Calculated properties

Al2GaSr2Ge (space group Pmm2) by PW91 -> DOS near EF (about ±0.2 eV) 0.336 states/eV per atom
2H-SiGe by GFN1-xTB (tight binding) -> Voigt–Reuss–Hill shear modulus 38.09 GPa, Young's modulus E in the Hill approximation 97.86 GPa, C11 133.2 GPa, C12 52.28 GPa, C13 39.72 GPa, C33 151.8 GPa
15R-SiC (space group R3m) by DFT (PBE) -> theoretical band gap 1.96 eV; vs expt.: band gap 3.0 eV (15R, indirect)
AgAuSb (space group P4/nmm) by vdW-DF2 -> DOS near EF (about ±0.2 eV) 0.331 states/eV per atom
SnGe5O3Se3, freestanding sheet by DFT (PBEsol) -> mean NN distance 2.094 angstrom, vertical height h between the lowest and highest atoms 2.846 angstrom, a-axis length 5.759 angstrom, cell parameter along the b axis 8.496 angstrom, O-site bond distance averaged over the first neighbor shell 2.021 angstrom
BiSnCuAu (space group P3m1), -1% (11-20) biaxial strain by DFT (PBE) -> theoretical band gap 0.00 eV
GaAs by HSE06 hybrid DFT -> theoretical band gap 1.01 eV; vs expt.: band gap 1.35 eV (ZnS type, 298 K)
RbAu3Se2 (space group P-3m1), +1.2% biaxial strain in the (0001) plane by revPBE -> cell volume per atom 33.3 Å³/atom; vs expt.: unstrained RbAu3Se2 (P-3m1): volume 28.17 Å³/atom (diffraction)
Ge2SbGaTe5 (space group P3m1), biaxially strained by +3% in the (0001) plane, cell otherwise fixed by DFT-LDA -> energy relative to the unstrained structure 17.31 meV/atom, mean in-plane stress σ∥ (positive = tensile) 3.222 GPa
ilmenite-type MnCoO3, -0.8% (0001) biaxial strain by DFT-LDA (remark: not the ground state) -> DOS near EF (about ±0.2 eV) 0.676 states/eV per atom, spin polarization around the Fermi energy -78.62 %, maximum local spin moment 2.892 Bohr magnetons
wurtzite InSb (space group P63mc), +1.6% biaxial strain in the (0001) plane by DFT (PBE) -> lowest zone-centre optic mode frequency (negative when imaginary) 30.17 cm-1
HgCd4S5 (space group I-4m2) by Stillinger-Weber (force field) -> cell volume per atom 24.9 Å³/atom